Computed values

When LaBiOS2 (Pmn21) is calculated with r2SCAN+D4, the average volume per atom is 23.0 Å³/atom.
We ran r2SCAN+rVV10 on a (11-1)-oriented surface of HgGeSe (P21/m) (remark: perhaps lowered by a distortion) and found that its surface energy σ is 0.38 J/m².
When CaAgAsO4 (Pnma) is calculated with the study of doping limits (r2SCAN, against HSE06's band edges), the EC − EF at the n-type doping limit is 1.39 eV.
We ran r²SCAN on NaSr5Zn6O12 (Pmn21) (remark: the magnetic order is undecided) and found that its maximum local magnetic moment is 0.10 Bohr magnetons, its magnetisation μ0M is 0.03 T, its magnitude of the spin polarization at the Fermi level is 53 % and its FM stabilisation energy against the most favourable competing order is 1 meV per magnetic atom.
When La2W3O12 (C2/c) is calculated with HSE06, the computed E_gap is 5.38 eV.
We ran r2SCAN+rVV10 on ordered Hg0.25Cd0.75 (P-3m1) and found that its mass per unit volume is 10.25 g cm⁻³, its cohesive energy is 1.16 eV atom⁻¹ and its total density of states (TDOS) at EF is 0.28 per eV per atom.
We ran r2SCAN0 on CaLu5Sc5SiO18 (Pc) and found that its magnetic moment per atom is 0.00 μ_B/atom.
When ZnTiO3 (Imma) is calculated with r²SCAN, the formation energy per atom is -2.65 eV atom⁻¹. As measured, ZnTiO3 (R-3) has a formation enthalpy of -309.1 kcal/mol (298 K).
We ran r2SCAN+rVV10 on SrIr2P2 (P3221) and found that its mass per unit volume is 9.63 g cm⁻³, its energy above the convex hull of competing phases is -96 meV/atom and its cohesive energy is 5.86 eV atom⁻¹.
We ran r2SCAN+rVV10 on NaBa7Bi3Te3 (R3) and found that its G-modulus is 16 GPa and its E-modulus is 40 GPa.
We ran r²SCAN on Sc2HfC2I (P63/mmc) and found that its formation energy per atom is -0.94 eV atom⁻¹.
When CaTi2VSb4 (Fmmm) is calculated with r²SCAN, the bulk elastic modulus is 65 GPa.
We ran HSE06 on CsRb2Cu3(AsO4)2 (R-3m) and found that its computed E_gap is 3.46 eV.
We ran r2SCAN+rVV10 on the (0001) surface of K3Pd8Hg (R3m) (another cut) and found that its surface energy σ is 0.92 J/m².
When orthorhombic SiS2 is calculated with r2SCAN+rVV10, the mass per unit volume is 2.10 g cm⁻³, the energy above the convex hull of competing phases is 7 meV/atom and the cohesive energy is 4.40 eV atom⁻¹. In experiments on it, the density is 2.04 g/cm³ (orthorhombic) and the cohesive energy is 4.21 eV per atom (heats of formation).
When TaRe4C3 (P-6m2) is calculated with r²SCAN, the computed E_gap is 0.00 eV.
We ran r²SCAN on Sc9Rh12Hg5 (Cmmm) and found that its average volume per atom is 17.1 Å³/atom.
We ran r2SCAN+rVV10 on ordered Mg0.2Hg0.8S (I-4) and found that its G-modulus is 14 GPa and its E-modulus is 40 GPa.
We ran HSE06 on NaSnP (R3m) and found that its computed lowest direct bandgap is 1.90 eV.
When NaTl7U2O10 (P1) is calculated with r²SCAN, the mass per unit volume is 8.93 g cm⁻³ and the cohesive energy is 4.64 eV atom⁻¹.
We ran r²SCAN on Sc2AuZn (Fm-3m) and found that its magnetic moment per atom is 0.00 μ_B/atom.
We ran r²SCAN on Cs3Na2Ti8O18 (C2/m) and found that its formation energy per atom is -3.00 eV atom⁻¹.
We ran HSE06 on K2PdC2 (P-3m1) and found that its computed E_gap is 2.27 eV. In experiments on it, the optical gap is 2.55 eV (at the absorption edge's inflection point, at an unstated temperature, by diffuse reflectance, on a powder).
We ran r2SCAN+rVV10 on a (111)-oriented surface of Sb15IF48 (Cm) and found that its surface energy σ is 0.28 J/m².